Calculated properties

Ca2AgIO6(011) surface (Pnnm, #58) by r2SCAN => VBM depth below vacuum 5.52 eV
bismuth sulfoiodide (P-3m1, #164), compare: structure by LDA => band gap calculated within the local density approximation 1.16 eV [expt.: BiSI (Pnma): band gap = 1.59 eV]
K2ZnO2 (Ibam, #72) by HSE06 => theoretical Eg 3.82 eV
Tl6Cd2Br3Cl7 (Cm, #8) by r²SCAN+rVV10 => bulk modulus B0 21 GPa